Zn3S2Se (Cc), (010) surface, 11.4 Å film / LDA / surface energy σ 0.59 J/m²
hafnium zirconium nitride HfZrN2 (P-6m2, #187) / PBEsol / electronic density of states near the Fermi level (within about 0.4 eV) 0.246 states/eV per atom
Ba2TiSnO6 (Fm-3m) / MS2 / average volume per atom 13.4 Å³ per atom
Ga2SeS (R3m, #160), Cl(S) (site 1 of 2), 1 out of 8 / HSE06 / computed max. energy gap near EF 0.606 eV / computed energy gap between occupied and unoccupied states 0.000 eV
Zn5S3SeTe(010) (Imm2, #44), thickness t = 3.9 Å / PBEsol / surface energy σ 0.35 J/m²
manganese tin molybdenum oxide Mn2SnMoO7 (Cm, #8), V(O)^0 (site 1 of 5), 33-atom host supercell / rSCAN / total spin magnetic moment of the cell 28 μ_B / largest on-site spin moment 4.239 μ_B
NbSi2 (niobium disilicide) (P3112, #151) / LDA / electronic density of states near the Fermi level (within about 0.4 eV) 0.321 states/eV per atom
ScNbO4 (scandium orthoniobate) (I41/a, #88), (001) slab, thickness t = 10.6 Å / r2SCAN (remark: doubtful: it includes the strain energy of another functional's geometry) / surface energy σ 0.89 J/m²
Hg2SSe (P3m1), neutral Se-on-S antisite, 36-atom cell / PBE / mean radial displacement of the defect's first coordination shell (positive outward) 0.086 angstrom / max. displacement of host atoms 0.088 angstrom
GeSb2Se2Te2(10-11) (R-3m, #166), thickness t = 10.6 Å / PBEsol / ionization potential 4.51 eV
MgZnW2O8 (P2) / PW91 / computed max. energy gap near EF 2.983 eV / computed energy gap between occupied and unoccupied states 2.983 eV
wurtzite cadmium(II) telluride / r2SCAN / formation energy -0.56 eV atom⁻¹; vs experiment: CdTe (F-43m): formation enthalpy = -93 kJ/mol (298 K, thermochemical tables)